In the lab, TlScS2 (P63/mmc) shows a band gap of 1.51 eV (optical).
Task: estimate the GW (G₀W₀@r2SCAN) result for TlScS<sub>2</sub> (space group P6<sub>3</sub>/mmc).
Answer: calculated bandgap 1.8 eV

Q: What does r2SCAN give for Mg2PtGa (space group P63/mmc)?
A: The calculated bandgap is 0.0 eV.

Q: What does HSE06 give for C11H14N2O2 (space group C2/c)?
A: The calculated bandgap is 5.2 eV.

Q: What does HSE06 give for Fe<sub>2</sub>(NH<sub>3</sub>)<sub>10</sub>OCl<sub>4</sub>·8NH<sub>3</sub> (space group P-1)?
A: The calculated bandgap is 4.0 eV.

Task: estimate the HSE06 result for Bi<sub>2</sub>InS<sub>4</sub> (space group Pbam).
Answer: calculated bandgap 0.0 eV

Task: estimate the HSE06 result for C13H21NO4S (space group C2).
Answer: calculated bandgap 6.5 eV

Q: What does GW (G₀W₀@r2SCAN) give for Cd2ZnS3 (space group Imm2)?
A: The calculated bandgap is 2.6 eV.

Task: estimate the r2SCAN result for La2Mg4IrCu (space group Amm2).
Answer: calculated bandgap 0.0 eV

Q: What does r2SCAN give for Rb<sub>3</sub>Mg<sub>2</sub>SnF<sub>9</sub> (space group P-3m1)?
A: The calculated bandgap is 4.8 eV.

Task: estimate the HSE06 result for SrBi<sub>3</sub>Fe<sub>3</sub>TiO<sub>12</sub> (space group R3).
Answer: calculated bandgap 3.5 eV

Task: estimate the HSE06 result for TlTmS2 (space group R-3m) (remark: 4f levels left out).
Answer: calculated bandgap 1.9 eV

Q: What does r2SCAN give for ScZrRh<sub>2</sub> (space group P4/mmm)?
A: The calculated bandgap is 0.0 eV.

Task: estimate the HSE06 result for RhPdSb (space group P4/nmm).
Answer: calculated bandgap 0.0 eV

Q: What does r2SCAN+rVV10 give for C<sub>7</sub>H<sub>4</sub>Cl<sub>4</sub>FGaO (space group P2<sub>1</sub>/m)?
A: The calculated bandgap is 3.0 eV.

Task: estimate the r2SCAN+rVV10 result for Hg<sub>6</sub>As<sub>2</sub>IBr<sub>2</sub> (space group P-1).
Answer: calculated bandgap 0.0 eV

Q: What does r2SCAN give for LaNdN<sub>2</sub> (space group R-3m) (remark: 4f levels left out)?
A: The calculated bandgap is 0.3 eV.